DFT results

According to PBEsol, Cu2ZnSnSeTe3 (Cm) (+3% biaxial strain in the (001) plane, other dimensions held) (remark: without LO-TO splitting) has a highest zone-center phonon frequency of 183 cm-1.

According to r²SCAN, B4P2AsSb (Amm2, No. 38) has a lattice constant a of 3.371 Å, a lattice constant b of 6.753 Å, a lattice constant c of 9.605 Å, a density of 4.585 g/cm³, a mean distance to the nearest neighbour of 2.024 Å and a shortest distance from Sb to its first shell of neighbours of 2.173 Å.

According to optB88-vdW, L10 TaIr has an elastic Debye temperature of 314.6 K.

According to r²SCAN, chalcopyrite CuBSe2 ([001] axis strained uniaxially by -3%) has a computed smallest direct gap of 1.523 eV.

At the LDA+U level, BaTiP2O8 (P-3m1, No. 164) shows a volume of 13.5 Å³/atom.

At the r²SCAN level, CsMgZn3P3 (Pmm2, No. 25) shows a computed smallest direct gap of 0.837 eV.

At the HSE06+D3(BJ) level, TaSe2 (tantalum diselenide) (R-3m, No. 166) ([1-100], [11-20] shear strain component = +1.12%) shows a lowest optical phonon at the zone centre (negative if imaginary) of 159.0 cm⁻¹.

At the LDA level, Sc2RuIr (P4/mmm, No. 123) shows a formation energy of -0.85 eV/atom.

According to r²SCAN, Ca2Pt5AuAl4 (Cmmm) has a density of 10.52 g/cm³, a mean distance to the nearest neighbour of 2.646 Å, a lattice constant a of 5.593 Å, a lattice constant b of 9.764 Å, a lattice constant c of 7.863 Å and a mean distance from Pt to its 8 nearest neighbours of 2.672 Å.

According to PBEsol, Sn4SSeTe2 (Pmm2, No. 25) has a volume of 28.0 Å³/atom.

According to LDA, Ba2ZrPbO6 (Fm-3m) has a volume of 14.7 Å³/atom.

At the HSE06 level, PtZn2 (P-3m1, No. 164) shows a lowest optical phonon at the zone centre (negative if imaginary) of 86.65 cm⁻¹.

According to HSE06, YScN2 (Pmmn, No. 59) (+1.5% (001) biaxial strain, out-of-plane dimension fixed) has a computed band gap of 0.97 eV.

At the HISS level, Mg4ZnS2Se3 (Imm2, No. 44) shows a computed smallest direct gap of 4.080 eV.

According to SevenNet-0 (machine-learned potential), LaY4Ag (P4/mmm, No. 123) has a formation energy of -0.13 eV/atom.

At the r²SCAN level, Cs2TlTaSe4 (I-42m, No. 121) shows a density of 5.309 g/cm³, a mean distance to the nearest neighbour of 2.801 Å, a lattice constant a of 8.710 Å, a lattice constant c of 7.975 Å and a mean distance from the Cs site to its 4 nearest neighbours of 3.599 Å.

According to r²SCAN, TiRhZn (P4mm) has a volume of 14.5 Å³/atom.

At the rVV10 level, Hf3PtS3Se5 (P3m1) (remark: without LO-TO splitting) shows a highest zone-center phonon frequency of 302 cm-1.

At the mBEEF level, PbGe4C (I-4m2, No. 119) (at 3 GPa) shows a volume of 20.4 Å³/atom.

At the LDA level, SrAg2SnSi (I4mm, No. 107) shows a volume of 21.4 Å³/atom.

At the PBEsol level, Sc2LaNi (P4mm, No. 99) shows a lowest optical phonon at the zone centre (negative if imaginary) of 66.51 cm⁻¹.

At the HSE06 level, Hf2N2O (I4/mmm, No. 139) shows a computed band gap of 3.01 eV.

At the SCAN level, RhSn (P6_3/mmc, No. 194) shows a density of states within about 0.2 eV of the Fermi level of 0.358 states/eV per atom.

At the GFN1-xTB (tight binding) level, Al4P3As (R3m, No. 160) (under biaxial strain of -0.5% in the (0001) plane) shows a volume of 21.3 Å³/atom.

At the WC level, NaCl-type tin monosulfide shows a volume of 23.7 Å³/atom. As measured, SnS (Fm-3m) has a volume of 24.39 Å³/atom (diffraction).

At the SevenNet-l3i5 (machine-learned potential) level, Al4AsBi3 (R3m, No. 160) shows a formation energy of -0.02 eV/atom.

According to PBEsol, Mn2BiS (R-3m, No. 166) (remark: without LO-TO splitting) has a highest zone-center phonon frequency of 318 cm-1.

According to HSE06, TiSn (P63/mmc) has a density of states within about 0.2 eV of the Fermi level of 0.335 states/eV per atom and a mean Fermi velocity of 4.226 10⁵ m/s.

According to MS-B86bl, RhCu2Al (P4/mmm, No. 123) has a computed band gap of 0.00 eV.

At the DD-PBE0 level, Mg2SSe (P-4m2, No. 115) (+2.4% strain along [001], no Poisson relaxation) shows a computed band gap of 4.23 eV.

According to r2SCAN+rVV10, TlNiF6 (R-3, No. 148) has a formation energy of -1.96 eV/atom.

According to HSE06, YScCS (P-3m1, No. 164) (remark: doubtful) has a computed smallest direct gap of 1.061 eV.